BaHfZrOs3PtAl2 (Pmmn) was studied in r²SCAN, where its atomic volume equals 19.7 Å³ per atom.
Within r²SCAN, monoclinic MgAg$_2$GeO$_4$ (P2/m, No. 10) is found to have an atomic volume of 11.9 Å³ per atom.
V2W2AlC3 (P63/mmc) was studied in r²SCAN, where its atomic volume equals 11.1 Å³ per atom.
Within r²SCAN, monoclinic CrMnSrCsN$_4$ (P2$_1$, No. 4) is found to have an atomic volume of 16.3 Å³ per atom.
orthorhombic NbBaO$_3$ (Cmcm, No. 63) was studied in r²SCAN+rVV10, where its atomic volume equals 13.9 Å³ per atom. In experiments on NbBaO3 (Pm-3m), the volume is 13.18 Å³/atom (diffraction).
tetragonal Al1 Bi1 O6 Pb1 Ti1 (P4$_2$/m) was studied in PBEsol, where its atomic volume equals 13.6 Å³ per atom.
Within HSE06, tetragonal ordered Hg$_{0.5}$Zn$_{0.5}$SnP$_2$ (I$\bar{4}$, No. 82) is found to have an atomic volume of 24.0 Å³ per atom.
α-LiAlO2 (R-3m) was studied in HSE06, where its atomic volume equals 8.0 Å³ per atom. In experiments on LiAlO2 (P41212), the volume is 10.43 Å³/atom (345 K, diffraction).
cubic InPt (P2$_1$3, No. 198) was studied in r²SCAN, where its atomic volume equals 18.0 Å³ per atom.
Within r²SCAN+rVV10, triclinic P$_{15}$S$_2$ (P$\bar{1}$, No. 2) is found to have an atomic volume of 20.4 Å³ per atom.
Within r²SCAN, trigonal Zr$_3$Hf$_2$N$_4$ (P$\bar{3}$m1, No. 164) is found to have an atomic volume of 13.2 Å³ per atom.
monoclinic Zr$_4$Sc$_3$N$_8$ (C2/m, No. 12) was studied in r²SCAN, where its atomic volume equals 12.5 Å³ per atom.
Within r²SCAN, Li2O (P4/nmm) is found to have an atomic volume of 7.9 Å³ per atom. Experiment gives Li2O (Fm-3m) a volume of 8.22 Å³/atom (diffraction).
rhombohedral Ru$_4$Ti$_3$Sb$_2$ (R3m, No. 160) was studied in r²SCAN, where its atomic volume equals 16.3 Å³ per atom.
Within HSE06, cubic Pd$_{16}$Se$_7$ (I$\bar{4}$3m, No. 217) is found to have an atomic volume of 17.1 Å³ per atom.
monoclinic FeMn$_4$Ca$_5$O$_{10}$ (C2/m, No. 12) was studied in r²SCAN+U, where its atomic volume equals 12.2 Å³ per atom.